Calculated properties

| compound | space group | system | measured | theory | remark | result |
|---|---|---|---|---|---|---|
| (110) intermetallic Nb2Fe surface | #139 | - | - | GGA-PBEsol | - | E_vac − EF 4.32 eV |
| LiLu2TaO6 (lithium lutetium tantalum oxide) | #31 | - | - | r²SCAN | - | formation enthalpy -3.41 eV/atom |
| intermetallic NaIn2Bi | #139 | - | - | r²SCAN+rVV10 | - | mean atomic volume 26.7 A^3/atom |
| NbFeSi (niobium iron silicide) | #62 | double counting: fixed, bands: pbesol, kelvin: 600 | - | PBEsol+DMFT at 600 K with a fixed double counting, paramagnetic | - | DMFT spectral gap in the paramagnetic state 0.0 eV; mass renormalisation factor within DMFT 2.50; Sommerfeld parameter γ per f.u. in dynamical mean-field theory (DMFT) 27.4 mJ/(mol K²); largest long-time local moment (z component, paramagnetic DMFT) 1.10 Bohr magnetons; largest instantaneous local magnetic moment along one axis from DMFT 1.97 Bohr magnetons |
| Zr6Ta2NbC2N7 | #166 | - | - | r²SCAN | - | G 178 GPa; Young modulus 440 GPa |
| HfSe (hafnium selenide) | #194 | - | - | r²SCAN+rVV10 | - | magnetic moment 0.00 μB/atom |
| Li3WO4(OH) | #2 | compare: mixture | - | LDA | - | DFT-LDA atomic volume 8.55 A^3/atom; E_form calculated within the LDA -2.308 eV/atom |
| Sr2CrOsO6 (strontium chromium osmium oxide) | #11 | - | Sr2CrOsO6 (R-3): ordered moment 2.03 μB (for Cr, 2 K, neutron powder diffraction), saturation moment per atom 0.022 μB (polycrystal, 4.5 K, vibrating-sample magnetometry up to 35 T) | r²SCAN+U | - | max. atomic moment 2.29 Bohr magnetons; Js 0.00 T; E(lowest non-FM order) − E(FM) -224 meV per magnetic atom |
| KCr2OsO6 | P6322 | - | - | r²SCAN+U | - | mean atomic volume 14.8 A^3/atom |
| Lu2TeO6 | Aea2 | no spin | - | r²SCAN | - | formation enthalpy -2.65 eV/atom |
| GeV3OS4 | #2 | - | - | r²SCAN+rVV10 | - | ρ 3.82 g/cm^3; energy above the lowest-energy combination of other phases 134 meV per atom; atomization energy per atom 5.01 eV/atom |
| AgRuTaO5 (silver ruthenium tantalum oxide) | #7 | - | - | r²SCAN | - | max. atomic moment 1.11 Bohr magnetons; Js 0.00 T |
| BaAu2Ge (barium gold germanide) | #122 | - | - | r²SCAN+rVV10 | - | magnetic moment 0.00 μB/atom |
| Li3NbO4 (lithium niobium oxide) | #12 | - | - | r²SCAN | - | G 38 GPa; Young modulus 99 GPa |
| WMoS4 (tungsten molybdenum sulfide) | #25 | - | - | r²SCAN+rVV10 | - | formation enthalpy -0.93 eV/atom |
| (110) Rb3SiTe3 surface | #12 | - | - | r²SCAN | may be polar | γ_surf 0.27 J/m² |